First-principles data

formula  space group  system  method  remark  result  measured
Fe6PtNi  No. 225  +1.5% equibiaxial strain in (110)  GGA-PBEsol  -  largest atomic spin magnetic moment 2.640 μ_B; strain energy 0.814 meV atom⁻¹; average in-plane stress (tensile positive) 0.445 GPa  -
H4CuO2Cl2  Pmna  at 7.5 GPa  PBEsol+D3(BJ)  -  largest atomic spin magnetic moment 0.599 μ_B  -
CoMn3  No. 129  -  r²SCAN+rVV10  doubtful  largest atomic spin magnetic moment 2.579 μ_B  -
CuAlF6  P-3  -1.6% biaxial strain in the (0001) plane  r²SCAN  doubtful  largest atomic spin magnetic moment 1.126 μ_B  -
LiVPO5  No. 12  -  revTPSS  -  largest atomic spin magnetic moment 1.003 μ_B  -
V3Te2Se2  C2/m  spins alternating (010) planes  HSE  -  largest atomic spin magnetic moment 1.921 μ_B  -
IrMn  No. 123  under +1.2% shear between [110] and [001]  HSE  doubtful: the result may have an error that comes from the set-up or the analysis  largest atomic spin magnetic moment 4.214 μ_B  -
MnPdPtO6  No. 163  magnetic ordering: ferromagnetic  r²SCAN+rVV10  -  largest atomic spin magnetic moment 2.914 μ_B  -
TiVPtS6  No. 8  keeping the TiVPtSe6 lattice  r²SCAN+D3(BJ)  -  largest atomic spin magnetic moment 1.251 μ_B  -
CsScFe2F10  No. 51  -  PBE+U  -  largest atomic spin magnetic moment 4.420 μ_B  -
pyrochlore Lu2V2O7  -  -  LAK  -  largest atomic spin magnetic moment 1.009 μ_B  ordered moment = 0.95 μB (powder, for V, 5 K, SQUID saturation moment per V)
Fe6GaSi  No. 166  -  LDA  -  largest atomic spin magnetic moment 2.487 μ_B  -
SrMnCl4  No. 10  keeping the CaMnCl4 lattice  LDA  -  largest atomic spin magnetic moment 4.394 μ_B  -
Ruddlesden–Popper dipotassium nickel tetrafluoride  -  -  r²SCAN  not the ground state  largest atomic spin magnetic moment 1.729 μ_B  ordered moment = 2 μB (K2NiF4 type, for Ni)
BaCaFeN2  C2/m  -  HSE  -  largest atomic spin magnetic moment 1.919 μ_B  -
EuFCl  P4/nmm  +1% uniaxial strain along [001]  PBEsol+SOC  -  largest atomic spin magnetic moment 6.639 μ_B; largest absolute orbital contribution to an atom's magnetic moment 0.055 μ_B  -
wolframite-type nickel(II) molybdate  -  -3% equibiaxial strain in (001)  HSE  -  largest atomic spin magnetic moment 1.711 μ_B; strain energy 18.46 meV atom⁻¹; average in-plane stress (tensile positive) -9.361 GPa  unstrained NiMoO4 (C2/m): ordered moment = 1.62 μB (for Ni, 1.5 K, neutron powder diffraction)
NaTbO2  No. 141  -  HSE  -  largest atomic spin magnetic moment 5.882 μ_B  -
RbLiIrCl6  No. 163  -  HSE  -  largest atomic spin magnetic moment 0.712 μ_B  -
VHfS4  No. 82  alternating spin-up and spin-down (110) planes  HSE12s  -  largest atomic spin magnetic moment 1.087 μ_B  -
CeCdPO  R-3m  -  BEEF-vdW  -  largest atomic spin magnetic moment 0.912 μ_B  -
KNaUCl6  Cm  -  GGA-PBEsol  -  largest atomic spin magnetic moment 2.046 μ_B  -
Ba3IrO6  C2/m  -1.2% biaxial strain in the (010) plane  vdW-DF-cx  -  largest atomic spin magnetic moment 1.431 μ_B  -
Hf3FeIr2  P4/mmm  -2.4% biaxial strain in the (001) plane  PBEsol+SOC  -  largest atomic spin magnetic moment 0.938 μ_B; largest absolute orbital contribution to an atom's magnetic moment 0.036 μ_B  -